Computed values

| Crystal | Symmetry | Case | Method | Calculated smallest valence-to-conduction band gap at the same k-point [eV] | experiment |
|---|---|---|---|---|---|
| ZrO2 | I41/amd | on the lattice of NbO2 | PBEsol | 3.462 | unstrained ZrO2 (monoclinic, P21/c): smallest direct gap 5.3 eV (electron energy loss spectroscopy) |
| ZrSiO4 | C2/m | - | r2SCAN | 4.884 | - |
| rutile SnO2 | P42/mnm | at 4.5 GPa | GLLB-SC | 3.047 | SnO2 (tetragonal, P42/mnm) at ambient pressure: band gap 3.6 eV |
| Ge2Si | Imm2, #44 | - | HSE06@PBE | 1.627 | - |
| BiSbSeTe2 | - | nanosheet, -3% biaxial strain in its plane | PBEsol | 1.169 | - |
| Sc2Ge2S5 | P-3m1, #164 | - | r2SCAN | 1.100 | - |
| AgAuO | Cmme, #67 | - | PBE0@PBE | 2.369 | - |
| Ge5SiN8 | F-43m, #216 | - | HSE06@PBE | 3.038 | - |